Simulation summary

RuPdSi (space group P-62m, no. 189); LAK; density of states N(E) averaged over approximately E_F ± 0.4 eV 0.523 states/eV per atom; near-E_F spin polarization -0.36 %; maximum local spin moment 0.696 Bohr magnetons
2H-WSSe (space group P63mc, no. 186); HSE06; calculated maximum gap around the Fermi energy 1.504 eV; calculated ε(lowest unoccupied) − ε(highest occupied) 1.504 eV; vs experiment: WSSe (P3m1): optical gap = 1.9 eV (film, 1 layer, 0 K, photoluminescence)
LiOH (anhydrous lithium hydroxide) (space group P4/nmm, no. 129), freestanding sheet, 4-layer-thick film; PBEsol+D3(BJ); energy of cleavage 0.58 J m-2
beta-carborundum, (110) face, H-terminated 9.3 Å slab; PBE; ionisation energy 5.09 eV
trigonal tellurium, neutral single vacancy (v_Te), 27-atom supercell, referenced to the pure elements; rev-vdW-DF2 (remark: doubtful: it includes the strain energy of another functional's geometry); E_form 0.86 eV; vs experiment: Te (P3121): vacancy formation energy = 0.8 eV (single crystal, approximate, from quenched-in acceptor concentration attributed to vacancies, quenching)
YF3 (yttrium(III) fluoride) (space group Pm-3m, no. 221); PBE; calculated band gap 7.20 eV
ordered In0.4Ga0.4Al0.2As (space group Cm, no. 8); PBEsol; closest atom–atom distance 2.451 Å
BiSbI6 (space group R3, no. 146); PBE+D3(BJ); heat of formation -0.74 eV atom⁻¹
CO2 (carbon dioxide) (space group P6222, no. 180); MACE-MPA-0 (machine-learned potential); average volume per atom 8.6 A^3/atom; vs experiment: CO2 (Pa-3): volume = 14.82 Å³/atom (150 K, diffraction)
ZrMo2O8 (zirconium(IV) molybdate), Nb substituting for Mo (Nb_Mo) in a sheet, 25% Nb doping; PBE; net spin magnetic moment per cell 1 Bohr magnetons
ZrHfCO (space group R3m, no. 160), N substituting for O (N_O), 1 out of 7; PBEsol; a-axis length 3.240 Å; c-axis lattice parameter 16.04 Å; average distance from the dopant site to its 6 nearest neighbors 2.305 Å; relative change in mean atomic volume -0.135 %
AgInCl4 (space group P-1); LDA; electron effective mass m* 0.43 m_e